First-principles data

Sc4CSeS2 [Imma], Imma order with 46% unlike pairs by PET-OMAD-S (machine-learned potential) → volume 16.6 Å³ per atom
beta-V2O5 [P21/m] by r²SCAN+D3(BJ) → volume 11.2 Å³ per atom [lab value: V2O5 (Pmmn): volume 12.91 Å³/atom (diffraction)]
MoTiSe₃Te [Cm, #8] by rev-vdW-DF2 → volume 22.0 Å³ per atom
InGa₅B₂P₈ [R3m, #160] by PET-OMAD-S (machine-learned potential) → volume 18.4 Å³ per atom
Bi₂RuTiO₆ [C2/m, #12], at a pressure of 4 GPa by r2SCAN → volume 12.3 Å³ per atom
Fe₂Co₃Ge [P3̄m1, #164] by SevenNet-l3i5 (machine-learned potential) → volume 11.6 Å³ per atom
Mn₂Al [I4/mmm, #139], -1% biaxial strain parallel to (110) by PBEsol → volume 11.1 Å³ per atom
Co2NiSn [P4/mmm] by HSEsol → volume 13.0 Å³ per atom
SrZrO3 [Pnma], +3% biaxial strain in the (100) plane by HSE06 → volume 14.3 Å³ per atom [lab value: unstrained SrZrO3 (Pnma): volume 13.79 Å³/atom (diffraction)]
Cr₆SnPb [Pm3̄, #200] by PBEsol → volume 13.6 Å³ per atom
Fe2PtAu3Ir2 [Pmmm] by r2SCAN → volume 15.3 Å³ per atom
Ni2Ir4GaAl [P4/mmm] by HSE06 (remark: doubtful) → volume 13.2 Å³ per atom